{"compound": "Ba4Mn4Sn3Ge", "space_group": "I4mm", "method": "HSEsol", "remark": "not the ground state", "magnetic moment per atom [μB/atom]": 1.63}
{"compound": "NaYSeTe", "space_group": "R3m", "method": "GGA-PBEsol", "elastic stiffness coefficient c33 [GPa]": 51.76, "elastic stiffness coefficient c44 [GPa]": 20.96, "Poisson's ratio from the Hill-averaged bulk and shear moduli": 0.245, "longitudinal sound speed in the polycrystalline material [km/s]": 3.759, "polycrystalline shear wave velocity [km/s]": 2.183, "Debye temperature from elastic constants [K]": 238.6}
{"compound": "TaNb2AsBi2", "space_group": "Imm2", "method": "LDA", "calculated Eg [eV]": 0.00}
{"compound": "Sm2ZnIn", "space_group": "P4/mmm", "method": "LDA", "calculated Eg [eV]": 0.00}
{"compound": "SnTaNbO6", "space_group": "Cm", "method": "GGA-PBEsol", "calculated minimum direct energy gap [eV]": 2.260}
{"compound": "ordered Sn0.25Si0.375Ge0.375", "space_group": "Pm", "method": "LDA", "D(E) averaged from about 0.4 eV below to about 0.4 eV above EF [states/eV per atom]": 0.073, "polycrystalline shear modulus in the Voigt-Reuss-Hill approximation [GPa]": 47.75, "Young's modulus (Voigt–Reuss–Hill average) [GPa]": 116.8, "maximum zone-centre vibrational frequency of the computational cell [cm^-1]": 384.6, "Poisson's ratio from the Hill-averaged bulk and shear moduli": 0.223, "empirically estimated Vickers hardness [GPa]": 7.211}
{"compound": "BaCu2As2", "space_group": "P4/nmm", "method": "r2SCAN+SOC", "D(E) averaged from about 0.2 eV below to about 0.2 eV above EF [states/eV per atom]": 0.390}
{"compound": "Zr3Pt2LiZn3", "space_group": "P-62m", "system": "using the Zr3Pt2PdZn3 cell parameters", "method": "r²SCAN", "D(E) averaged from about 0.2 eV below to about 0.2 eV above EF [states/eV per atom]": 0.524}
{"compound": "MgGeO3", "space_group": "P21/m", "system": "biaxial ε∥ = +3.6%, (001) plane", "method": "rVV10", "remark": "without LO-TO splitting", "top zone-centre optical mode [cm^-1]": 767, "experimental value": "unstrained MgGeO3 (R-3): highest zone-centre phonon = 719 cm⁻¹ (powder, 293 K, Raman spectroscopy)"}
{"compound": "ZnSiN2", "space_group": "R3m", "system": "P = 10 GPa", "method": "r²SCAN", "unit cell dimension a [Å]": 3.007, "length of lattice vector c [Å]": 15.32, "ρ [g/cm³]": 5.045, "mean nearest-neighbour (NN) spacing [Å]": 1.754, "smallest first-neighbour distance of nitrogen [Å]": 1.629, "first-shell N bond distance (max.) [Å]": 2.047}
{"compound": "In2AlGaSe6", "space_group": "P1", "system": "at 4 GPa", "method": "HSE", "calculated Eg [eV]": 1.98}
{"compound": "rock-salt CaO", "space_group": "Fm-3m", "system": "strained +1.8% in shear between [110] and [001]", "method": "r2SCAN+D4", "remark": "without LO-TO splitting", "top zone-centre optical mode [cm^-1]": 289, "experimental value": "unstrained CaO (Fm-3m): highest zone-centre phonon = 295 cm⁻¹ (infrared dielectric response)"}